DFT results

Calculations on BiSe (bismuth monoselenide) in P6₃/mmc with PBE+D3(BJ) yield a formation energy from the elements of -0.18 eV per atom. Experimentally, BiSe (P-3m1) has a formation enthalpy of -46.1 kJ/mol (298.15 K).
Calculations on GaSc₂N₃ in P3̄m1 with PET-OMat-S (machine-learned potential) yield a formation energy from the elements of -1.31 eV per atom.
With DFT-PBE, we obtain for Cs₂Rb₂PBr in R3̄m a formation energy from the elements of -0.74 eV per atom.
Calculations on PdNi in R3̄m with SevenNet-0 (machine-learned potential) yield a formation energy from the elements of 0.07 eV per atom.
Calculations on SnCdO₂ in Cmc2₁ with rVV10 yield a formation energy from the elements of -1.25 eV per atom.
With TPSS, we obtain for WSnO₅ in Pm (remark: doubtful: it includes the strain energy of another functional's geometry) a formation energy from the elements of -1.74 eV per atom.
With SCAN, we obtain for RhCaO₂S in P4/mmm (remark: doubtful: it includes the strain energy of another functional's geometry) a formation energy from the elements of -1.29 eV per atom.
Calculations on Hg₂Mg₂Se₃Te in Cm with revPBE yield a formation energy from the elements of -0.74 eV per atom.
Calculations on AuIn₂Ag in Cmmm with DFT-PBE yield a formation energy from the elements of 0.04 eV per atom.
Calculations on Bi₂HfMg in R3̄m with DFT-PBE (remark: doubtful: it includes the strain energy of another functional's geometry) yield a formation energy from the elements of -0.04 eV per atom.
Calculations on ScAuI₄ in C2/m with DFT (LDA) (remark: doubtful: it includes the strain energy of another functional's geometry) yield a formation energy from the elements of -1.09 eV per atom.
Calculations on Ag7Cu5Sn3Sb in Pmm2 with SevenNet-l3i5 (machine-learned potential) yield a formation energy from the elements of 0.05 eV per atom.
With DFT-r2SCAN, we obtain for NiBN₂ in P6̄m2 (remark: doubtful: it includes the strain energy of another functional's geometry) a formation energy from the elements of 0.29 eV per atom.
With DFT-PBE, we obtain for CuCr₃N in Pm3̄m (remark: doubtful: a missing or small moment may come from starting with too little spin, or none) a formation energy from the elements of -0.07 eV per atom.
With DFT-r2SCAN, we obtain for Co₂NiSi₆ in P3̄m1 (remark: doubtful: it includes the strain energy of another functional's geometry) a formation energy from the elements of -0.42 eV per atom.
With rev-vdW-DF2, we obtain for Zr2MoRu3Si3 in Amm2 a formation energy from the elements of -0.70 eV per atom.
With DFT (LDA), we obtain for PtNi in P-6m2 a formation energy from the elements of 0.01 eV per atom. In the lab, PtNi (P4/mmm) shows a formation enthalpy of -19 kJ/mol, or -0.096 eV/atom (298 K, calorimetry).
Calculations on CuPt-ordered Ga2PAs in R3m with DFT-r2SCAN yield a formation energy from the elements of -0.48 eV per atom.
Calculations on Co₅Fe₄Mn in P2/m with DFT-PBEsol (remark: doubtful) yield a formation energy from the elements of 0.05 eV per atom.
Calculations on Al₂NP in P3m1 with DFT-PBE (remark: doubtful: it includes the strain energy of another functional's geometry) yield a formation energy from the elements of -0.68 eV per atom.
With PET-OMat-S (machine-learned potential), we obtain for Ni₂Co₂GeSi₃ in Pm a formation energy from the elements of -0.44 eV per atom.
With DFT-PBE, we obtain for RuCdSrO₄ in I4mm (remark: doubtful: it includes the strain energy of another functional's geometry) a formation energy from the elements of -1.43 eV per atom.
With DFT-PBE, we obtain for NbTi₃B₄ in Pm a formation energy from the elements of -0.83 eV per atom.
With PET-MAD-S 1.6 (machine-learned potential), we obtain for InPtBa in P6̄m2 a formation energy from the elements of -0.79 eV per atom.
Calculations on BaB₂ZrO₆ in R3̄ with MACE-MPA-0 (machine-learned potential) yield a formation energy from the elements of -3.08 eV per atom.
Calculations on BiAsS₄ in I4₁/a with DFT-PBE yield a formation energy from the elements of 0.02 eV per atom.
Calculations on ZrNbTaHfO₈ in Cmm2 with BLYP (remark: doubtful: it includes the strain energy of another functional's geometry) yield a formation energy from the elements of -3.19 eV per atom.
Calculations on ZrTi3Si4 in Pmmm with LAK (remark: doubtful: it includes the strain energy of another functional's geometry) yield a formation energy from the elements of -0.41 eV per atom.
Calculations on TaNiC₂ in Pnma with DFT-PBE yield a formation energy from the elements of 0.30 eV per atom.
With DFT-PBEsol, we obtain for Ge₃As₄ in P6₃ a formation energy from the elements of 0.19 eV per atom.
With PBE+D3(BJ), we obtain for MoN (molybdenum mononitride) in I4/mmm a formation energy from the elements of -0.20 eV per atom. Experimentally, MoN (phase not stated) has a formation enthalpy of -70 kJ/mol.
Calculations on Hf₃Na₂Cl₈ in R3m with DFT-PBEsol yield a formation energy from the elements of -1.56 eV per atom.